How well do first-principles methods describe KAg3Mn(CN)6 (P312)?

### Volume
| source | value | notes |
|---|---|---|
| r2SCAN | 19.1 Å³/atom | calculated |
| lab | 19.88 Å³/atom | 293 K, diffraction |